Simulation summary

With r2SCAN, we obtain for BaAs [P-6m2] (on the lattice of BaSb) a ⟨dNN⟩ of 3.115 Å and an average distance from the As site to its first coordination shell of 2.636 Å.
Calculations on triclinic C2H4FNS [P-1] with PBE0 yield a calculated minimum direct band gap of 4.908 eV.
With MACE-MPA-0 (machine-learned potential), we obtain for orthorhombic NbNiPt [Pma2] an atomic volume of 14.8 Å^3/atom.
In experiments on unstrained La4Ti3O12 (R-3), the volume is 12.33 Å³/atom (diffraction). Calculations on rhombohedral La4Ti3O12 [R-3] (-0.8% biaxial strain in the (0001) plane) with PBEsol yield an atomic volume of 11.9 Å^3/atom.
Calculations on tetragonal BaLaFeRuO6 [I-4] with PBEsol+DMFT yield a largest long-lived d-shell local moment in the paramagnetic state of 4.642 Bohr magnetons and an instantaneous d-shell moment (maximum over sites) of 4.678 Bohr magnetons.
Calculations on tetragonal Rh4NiAl5 [P4/mmm] with PET-OMat-S (machine-learned potential) yield an atomic volume of 13.2 Å^3/atom.
Calculations on Sc3Ru2Ga [P4/mmm] (-1% biaxial strain in the (001) plane) with r2SCAN yield a density of states within about 0.2 eV of the Fermi energy of 0.460 states/eV per atom, a ΔE vs. the undeformed cell of 2.147 meV per atom and an avg. in-plane stress (+ = tension) of -2.215 GPa.
With PBEsol+DMFT, we obtain for tetragonal BaYPdNiO5 [P4mm] a largest long-lived d-shell local moment in the paramagnetic state of 0.914 Bohr magnetons, an instantaneous d-shell moment (maximum over sites) of 1.523 Bohr magnetons and a QP mass enhancement of 3.307.
With SevenNet-l3i5+D3(BJ) (machine-learned potential), we obtain for C8H20AsLiO4 [C2/c] (at 12 GPa) (remark: without LO-TO splitting) a highest Γ-point phonon frequency of 3255 1/cm.
Calculations on tetragonal CsCd4Bi3 [P4/mmm] (+1.2% uniaxial strain along [110]) with r2SCAN-L yield a density of states within about 0.2 eV of the Fermi energy of 0.125 states/eV per atom.
With r2SCAN+D3(BJ), we obtain for orthorhombic C13H6F4O4Se [P2_12_12_1] a Voigt–Reuss–Hill shear modulus of 5.27 GPa, a modulus of elasticity (Hill average) of 13.78 GPa and a Hill-averaged Poisson ratio of 0.308.
Calculations on monoclinic GaSb [P2/m] with mBEEF yield an atomic volume of 22.6 Å^3/atom.